Compound & Symmetry & Case & Theory & Bulk modulus [GPa] & experiment \\
\hline
hemimorphite (Zn$_4$Si$_2$O$_7$(OH)$_2$·H$_2$O) & - & based on the r2SCAN crystal structure & RPA & 86 & bulk modulus = 74.2 GPa (hemimorphite, single crystal, 298 K, adiabatic, Hashin-Shtrikman average from single-crystal moduli, Brillouin spectroscopy) \\
α-chromia & - & - & r2SCAN+U & 233 & bulk modulus = 238 GPa (eskolaite (corundum), 298 K, isothermal, K' fixed at 4) \\
hematite (ferric oxide) & - & - & optB86b-vdW & 177 & bulk modulus = 207 GPa (hematite, 298 K, adiabatic, polycrystalline average) \\
monoclinic lead chromate & - & based on the r2SCAN crystal structure & RPA & 54 & bulk modulus = 57 GPa (powder, 295 K, X-ray diffraction in a diamond cell) \\
vanadium aluminum carbide MAX phase & P6$_3$/mmc & - & revTPSS & 184 & bulk modulus = 152 GPa (sound velocities) \\
rhombohedral bismuth telluride & R-3m & - & r2SCAN, Reuss's bound, as under hydrostatic pressure & 16 & bulk modulus = 37.4 GPa (at room temperature) \\
magnesium oxide & - & - & vdW-DF2 & 147 & bulk modulus = 164 GPa \\
chalcopyrite CuGaTe2 & I-42d & - & DFT (LDA) & 62 & bulk modulus = 44 GPa (chalcopyrite) \\
B1 sodium fluoride & - & - & MS2 & 51 & bulk modulus = 46.5 GPa (NaCl structure, 298 K, adiabatic) \\
cubic potassium manganese fluoride & - & - & optB88-vdW & 68 & bulk modulus = 64.89 GPa (cubic perovskite, 298 K, adiabatic, from single-crystal elastic constants, ultrasonic pulse) \\
fluorite CdF2 & Fm-3m & - & LAK & 116 & bulk modulus = 105.4 GPa (fluorite, 295 K, adiabatic, ultrasonic pulse) \\
bertrandite Be$_4$Si$_2$O$_9$H$_2$ & - & - & DFT-r2SCAN & 75 & bulk modulus = 70 GPa (bertrandite, single crystal, isothermal, static compression) \\
lanthanum hexaboride & Pm-3m & - & BLYP & 165 & bulk modulus = 164 GPa (CaB6 type) \\
NaCl-type ytterbium monosulfide & - & - & B3LYP & 54 & bulk modulus = 72 GPa \\
γ-copper(I) iodide & - & - & PET-OMat, Reuss's bound at 300 K, on a structure that the potential relaxed and DFT didn't & 40 & bulk modulus = 36.6 GPa (powder, high-pressure neutron diffraction) \\
L12 AuCu$_3$ & - & - & r2SCAN+rVV10 & 170 & bulk modulus = 152 GPa \\